- MgLiBi [F-43m]: GGA-PBE (remark: doubtful: the cell's symmetry or starting geometry may have kept it from a lower structure) average nearest-neighbor distance 2.839 Å, separation of the closest pair of atoms 2.839 Å
- (311)-oriented PdAl2 surface [Fm-3m], film thickness 7.1 Å: r²SCAN WF 4.50 eV
- VCrP2Se8 [C2]: rVV10 average volume per atom 24.2 Å^3/atom
- InGaAs2 [Pmn21]: HSE06 calculated band-gap energy 0.67 eV; vs lab value: Ga0.5In0.5As (alloy, F-43m): band gap 0.81 eV
- Hf5Nb3N8 [P2/m], neutral Nb on the Hf site (site 2 of 3), supercell of 32 atoms: GGA-PBE density of electronic states g(E) within roughly 0.4 eV on either side of the Fermi level 0.293 states/eV per atom
- (100)-oriented GaAl2 surface [C2/m], film thickness 7.0 Å: LDA (remark: doubtful) density of electronic states g(E) within roughly 0.2 eV on either side of the Fermi level 0.355 states/eV per atom
- InGa2P2As [Cm]: SevenNet-l3i5 (machine-learned potential) average volume per atom 23.6 Å^3/atom
- (010)-oriented calcium difluoride surface [Pmc21], film thickness 16.7 Å: GGA-PBEsol VBM depth below vacuum 7.71 eV; vs lab value: CaF2 (Fm-3m): ionisation energy 11.96 eV (printed as work function, Fermi energy plus half the gap)
- (10-10)-oriented wurtzite magnesium telluride surface [P63mc], film thickness 15.8 Å: GGA-PBE (remark: doubtful: it includes the strain energy of another functional's geometry) surface energy γ 0.32 J m⁻²
- Hf2ZrS6 [C2/m], 2D form, 2 layers thick: PBE+D3(BJ) harmonic average of the effective mass of holes over crystal directions 0.261 m0
- Na4MoWO8 [F-43m]: r²SCAN (remark: doubtful: it includes the strain energy of another functional's geometry) ΔEf -2.31 eV atom⁻¹
- K [Im-3m]: GGA-PBE average volume per atom 72.0 Å^3/atom; vs lab value: volume 75.62 Å³/atom (diffraction)
- VCr2Se2Te4 [C2/m]: rVV10 ΔEf -0.28 eV atom⁻¹
- (110)-oriented chalcopyrite silver indium ditelluride surface, film thickness 9.1 Å: WC electron affinity (EA) 4.14 eV
- SiGe [Pmna], neutral Ge interstitial, under -3% of biaxial strain in the (001) plane, 32-atom cell, Ge-rich: optB88-vdW (remark: doubtful: it includes the strain energy of another functional's geometry) formation energy 3.99 eV
- Pb4SeS3 [Pm-3m]: GGA-PBEsol (remark: doubtful: the gap is so narrow that the bands may be crossed or inverted) calculated band-gap energy 0.12 eV
- SnSi7C8 [Pm]: GFN1-xTB (tight binding) G_VRH 125.2 GPa, Hill-averaged Young's modulus 310.1 GPa, polycrystalline Poisson's ratio ν (Hill average) 0.239, empirically predicted hardness HV 18.90 GPa
- Ti2CuAl [Pmmm], neutral Cu vacancy, 32-atom cell, from the pure elements: WC (remark: doubtful: it includes the strain energy of another functional's geometry) formation energy 2.20 eV
- ZrNb3C4 [R-3m], (11-20) surface, 8.0 Å film: PET-OMAD-S (machine-learned potential) surface energy γ 3.32 J m⁻²
- rock-salt AgCl [Fm-3m], (001) surface, 10.9 Å film: GGA-PBE electron affinity (EA) 4.45 eV; vs lab value: AgCl (Fm-3m): electron affinity 3 eV
- NaAgCO3 [P63/mmc]: MACE-MPA-0+D3(BJ) (machine-learned potential) average volume per atom 12.9 Å^3/atom
- (11-20)-oriented CrMo3C2N2 surface [P-6m2], film thickness 7.1 Å: PET-OMAD-S (machine-learned potential) surface energy γ 2.80 J m⁻²
- WNbS4, sheet: GGA-PBE calculated band-gap energy 0.00 eV
- NbWMo2 [Cmm2]: r²SCAN average volume per atom 16.2 Å^3/atom
- TiGeO4 [Cmmm]: GGA-PBE average volume per atom 10.2 Å^3/atom
- HfSSe [Cm], neutral Se vacancy (site 3 of 3), 27-atom cell, from the pure elements: LDA (remark: doubtful: it includes the strain energy of another functional's geometry) formation energy 3.42 eV
- (110)-oriented rock-salt titanium(III) nitride surface, film thickness 13.5 Å: GGA-PBE surface energy γ 2.62 J m⁻²
- 4H-Ge [P63/mmc], (10-10) surface, 10.4 Å film, hydrogen-capped: HSE06 VBM depth below vacuum 4.67 eV
- Cs3TaO8 [I-42m], F on the O site (site 1 of 2), 1 out of 16: r²SCAN length of lattice vector a 7.447 Å, cell length c 8.575 Å, mean distance between the dopant and the closest atom 2.018 Å, lattice volume change on a per-atom basis 3.227 %
- (110)-oriented neodymium hexaboride surface [Pm-3m], film thickness 8.7 Å: GGA-PBEsol calculated band-gap energy 0.00 eV
- zinc-blende germanium carbide [F-43m]: GGA-PBE highest zone-center phonon frequency of the computed cell 726.9 1/cm
- (100)-oriented tetragonal yttrium oxide chloride surface [P4/nmm], film thickness 9.8 Å: PBE0@PBE VBM depth below vacuum 7.50 eV